At the DFT (r2SCAN) level, the (11-20) surface plane of ordered Ga0.4Al0.6Sb (Cm) (4.3 Å thick) shows a surface energy γ of 0.50 J/m².

According to PET-OMat-S (machine-learned potential), CaMg2CdN2I2 (Cmm2) has a Hill shear modulus of 12.61 GPa, a VRH-averaged elastic modulus E of 34.12 GPa, a largest normal-mode wavenumber at the simulation cell's Brillouin-zone center of 513.8 1/cm and a ΔE_mix vs. Cmm2 Mg3CdN2I2 and Cmm2 Ca3CdN2I2 of -10.23 meV/atom.

According to DFT (PBEsol), the (110) surface plane of zincblende Sn0.5Ge0.5 (10.8-Å-thick slab passivated with hydrogen) has a surface energy referenced to the bulk and molecular H2 of 0.407 J/m².

At the DFT (PBE) level, Te replacing As (TeAs) in zincblende AlAs (F-43m) (1 of 16 replaced) shows an energy of substitution of 1.25 eV.

At the PET-OMat-S (machine-learned potential) level, GdNi5 (P6/mmm) shows a formation energy of -0.30 eV atom⁻¹. In experiments on it, the formation enthalpy is -165 kJ/mol, or -0.285 eV/atom (powder, direct synthesis calorimetry).

At the DFT (PBEsol) level, a 2D form of TiVO4 (remark: doubtful) shows a D(E) averaged from about 0.4 eV below to about 0.4 eV above EF of 0.480 states/eV per atom and a degree of spin polarisation around EF of 94.84 %.

According to MACE-MPA-0+D3(BJ) (machine-learned potential), ordered Al0.125In0.875Te0.25Se0.375S0.375 (P3m1) has a Hill shear modulus of 13.75 GPa, a VRH-averaged elastic modulus E of 35.10 GPa, a C11 of 60.96 GPa, a C12 of 24.78 GPa, a C13 of 10.95 GPa and a C33 of 34.91 GPa.

According to DFT (r2SCAN), the (010) surface of GaAl2P3 (Imm2) (5.8 Å film) has a conduction band minimum below the vacuum level of 4.94 eV.